In5AlP6 (R3) by r²SCAN -> density 4.395 g/cm³, mean distance to the nearest neighbour 2.476 Å, lattice constant a 7.126 Å, lattice constant c 20.28 Å, mean distance from the P site to its first shell of neighbours 2.501 Å
TiAuZnSi (Pmmm) by r²SCAN -> formation energy -0.35 eV per atom
FeCo3B2 (Fmm2) by WC -> density of states within about 0.4 eV of the Fermi level 0.957 states/eV per atom, spin polarisation near the Fermi level -47.58 %, largest spin moment on one atom 2.130 μB
MoCuFeAl (P4mm) by HSE (remark: doubtful: it includes the strain energy of another functional's geometry) -> formation energy 0.25 eV per atom
BaSr2ZnSi2O8 (P-3m1), (11-20) plane strained biaxially by -0.75% by TM -> volume 13.0 Å³ per atom
ZrNb5 (C2/m) by GGA-PBEsol -> lowest optical phonon at the zone centre (negative if imaginary) 108.2 cm⁻¹
MgGa2GeN4 (Pm) by PBEsol on HSE06 bands with spin–orbit coupling -> electron mobility at 300 K (mean over directions) 1060 cm²/(V s), hole mobility at 300 K (mean over directions) 18.40 cm²/(V s)
Zn2Cd3S3Te2 (C2) by MVS -> hole mass (harmonic mean over directions) 0.458 m_e
SrYAl4 (F-43m), (110) plane strained biaxially by -1% by HSE12s+SOC -> theoretical band gap 0.00 eV
VPd2 (Immm), -1.6% uniaxial strain along [001] by HSE -> theoretical band gap 0.00 eV
TlSrFCl2 (P21/m), cell parameters taken from TlCdFCl2 by rVV10 (remark: without LO-TO splitting) -> highest zone-center phonon 380 cm⁻¹
TaRh2B4 (Immm) by r²SCAN -> lattice constant a 3.130 Å, lattice constant b 3.276 Å, lattice constant c 12.91 Å, density 10.78 g/cm³, mean distance to the nearest neighbour 2.021 Å, shortest distance from B to its first shell of neighbours 1.810 Å
Ti4O (Pm-3m), cell parameters taken from Zr4O by r²SCAN -> mean distance to the nearest neighbour 2.465 Å, mean distance from the Ti site to its first shell of neighbours 2.904 Å
wurtzite BeTe (P63mc) by GGA-PBEsol -> theoretical band gap 2.10 eV; vs experimental value: BeTe (F-43m): band gap 2.8 eV
Zr2ZnGa (P4/mmm) by MACE-MPA-0 (machine-learned potential) -> bulk modulus 103 GPa
Cd2HgZnS4 (R3m) by GGA-PBEsol -> bulk modulus 64 GPa
ScZr2 (I4/mmm) by GGA-PBEsol -> elastic constant C33 102.0 GPa, elastic constant C44 39.53 GPa, Drude plasma energy (mean over directions) 4.077 eV, Drude plasma energy (in the basal plane) 4.326 eV, Drude plasma energy (along c) 3.526 eV, resistivity times mean free path, ρλ (mean over directions) 9.584 10⁻¹⁶ Ω m²
NiNbP2 (P63/mmc) by GGA-PBEsol -> density of states within about 0.2 eV of the Fermi level 0.406 states/eV per atom, shear modulus (Hill average) 110.3 GPa, Young's modulus (Hill average) 279.1 GPa, elastic constant C11 302.9 GPa, elastic constant C12 144.0 GPa, elastic constant C13 126.7 GPa
Ni8Sn (I4/mmm), -1.5% biaxial strain in the (001) plane by GGA-PBEsol -> magnetic moment 0.25 μB per atom
InAl2PAs2 (Imm2) by MS1 -> volume 24.0 Å³ per atom
IrIn2 (Fm-3m) by r²SCAN -> phonon-limited resistivity at 300 K 7.8 μΩ cm
Pb2SeS3 (Pm) by r²SCAN -> volume 28.4 Å³ per atom
LuInGa2N4 (P3m1) by mBEEF -> volume 13.7 Å³ per atom
ZrCuSn (P63mc), (0001) plane strained biaxially by +0.5% by HSE (remark: without LO-TO splitting) -> highest zone-center phonon 209 cm⁻¹
CaCdO2 (P4/mmm) by HSE -> theoretical smallest direct gap 2.782 eV; vs experimental value: Cd0.5Ca0.5O (alloy, Fm-3m): optical gap 2.83 eV
La2HfN (Immm) by HSE -> volume 26.2 Å³ per atom
tetragonal SrC2 (I4/mmm), -1.5% biaxial strain in the (001) plane by GGA-PBEsol -> energy relative to the unstrained cell 3.658 meV/atom, mean in-plane stress, positive in tension -1.980 GPa
Cu2ZnPbTe4 (I-42m) by PET-OMat-S (machine-learned potential) -> bulk modulus 43 GPa
Ga2AlNAs2 (Cm) by r²SCAN -> bulk modulus 95 GPa
BaSr2S3 (Immm) by DD-RSH-CAM -> theoretical smallest direct gap 3.458 eV
wurtz-stannite Ag2ZnSiS4, (001) plane strained biaxially by -2% by GGA-PBEsol (remark: without LO-TO splitting) -> highest zone-center phonon 530 cm⁻¹
NiAl2 (Fm-3m) by BLYP -> highest zone-centre vibration of the computed cell 307.4 cm⁻¹